Simulation summary

compound & symmetry & case & method & remark & result & experiment \\
\hline
Pb$_2$SnTiS$_6$ & Pmm2, #25 & - & SevenNet-0 (machine-learned potential) & without LO-TO splitting & highest-frequency Γ mode without LO–TO splitting 481 1/cm & - \\
Ta$_3$Ti$_2$V$_2$C$_7$ & R-3m, #166 & - & PET-MAD-S 1.6 (machine-learned potential) & without LO-TO splitting & highest-frequency Γ mode without LO–TO splitting 693 1/cm & - \\
4H-GaSe & - & - & HSE06@PBE & - & calculated direct band gap 1.554 eV & GaSe (P63mc): band gap 3.5 eV (film, 1 layer, 77 K, scanning tunnelling spectroscopy) \\
HfTa$_2$Nb$_2$N$_5$ & I4mm, #107 & -1.6% (001) biaxial strain & PBEsol & - & average in-plane stress (tensile positive) -14.80 GPa & - \\